We ran GLLB-SC on ZnSiN2 in #156 and found that its calculated energy gap is 1.74 eV.
We ran HSE06 hybrid DFT on half-Heusler HfNiSi (at 8 GPa) and found that its calculated energy gap is 0.93 eV.
We ran PBE+D3 on ordered MgS0.5Se0.5 in #156 (at 4 GPa) and found that its calculated energy gap is 3.07 eV.
We ran GW (G0W0@LDA) on 1T-HfS2 in #164 (remark: doubtful: differences from other cells or methods may come from unequal k-meshes, smearings or other settings) and found that its calculated energy gap is 1.83 eV. Experiment gives HfS2 (P-3m1) a band gap of 2.0 eV (indirect).
We ran revTPSS on VNbC2 in #123 (on the lattice of ZrNbC2) and found that its calculated energy gap is 0.00 eV.
When WMoS4 in P-6m2 (+2% uniaxial strain along [11-20], other dimensions held) is calculated with PBE0, the calculated energy gap is 1.97 eV. Experiment gives unstrained WMoS4 (alloy, P63/mmc) a band gap of 1.4 eV (photoluminescence at ambient conditions).
We ran r2SCAN meta-GGA on ordered RuGe0.125Si0.875 in #8 and found that its calculated energy gap is 0.00 eV.
When AlP in #187 is calculated with HSE06 hybrid DFT, the calculated energy gap is 0.00 eV. When AlP (zinc blende, F-43m) is measured, the band gap is 2.43 eV (298 K).
When RuCo2NiSi8 in #12 (+1% biaxial strain in the (010) plane) is calculated with DFT (PBEsol), the calculated energy gap is 0.00 eV.
When PtVGeSi in #6 (+1.5% biaxial strain in the (001) plane) is calculated with DFT-LDA, the calculated energy gap is 0.00 eV.
When Pb2HfSnO6 in #25 is calculated with PBEsol+U, the calculated energy gap is 2.24 eV.
We ran HSE06@PBE on NaCa2Ta3O10 in #123 and found that its calculated energy gap is 4.05 eV.
We ran GW (G0W0@PBE) on ScInN2 in R-3m (+2% biaxial strain in the (0001) plane) and found that its calculated energy gap is 2.38 eV.
We ran DFT (PBEsol) on Fe2Pt3Ni3 in #99 (+1.5% biaxial strain in the (001) plane, other dimensions held) and found that its calculated energy gap is 0.00 eV.
When Ba2YTaO6 in #225 is calculated with HSEsol, the calculated energy gap is 4.86 eV. As measured, it has a band gap of 4.6 eV (powder, diffuse reflectance).
We ran PBE+SOC on CsF in #216 and found that its calculated energy gap is 4.55 eV. Experiment gives CsF (rock salt, Fm-3m) a band gap of 9.8 eV (mostly low-temperature values).
When ordered Ge0.25Si0.75 in #160 is calculated with HSE03, the calculated energy gap is 0.98 eV.
We ran HSE06 hybrid DFT on NiHgF3 in #221 (spins alternating (111) planes) and found that its calculated energy gap is 0.00 eV.
When Hg4MgSeTe4 in #82 (-0.75% uniaxial strain along [110]) is calculated with DFT-LDA, the calculated energy gap is 0.00 eV.
We ran LAK on ordered Ga0.2Al0.8P in #44 (-0.5% uniaxial strain along [010]) and found that its calculated energy gap is 2.33 eV.
When HfZrN2 in P4/mmm is calculated with HSE03, the calculated energy gap is 0.00 eV.
We ran DFT-LDA on TiVO4 in #14 (+0.5% biaxial strain in the (001) plane) and found that its calculated energy gap is 0.00 eV.
When BaSc2ZrS4 in C2/m (-0.75% biaxial strain in the (001) plane) is calculated with DFT (PBE), the calculated energy gap is 0.00 eV.
We ran PBE0@PBE on Na2BaMgPNO8 in #143 (+2.4% uniaxial strain along [11-20]) and found that its calculated energy gap is 7.12 eV.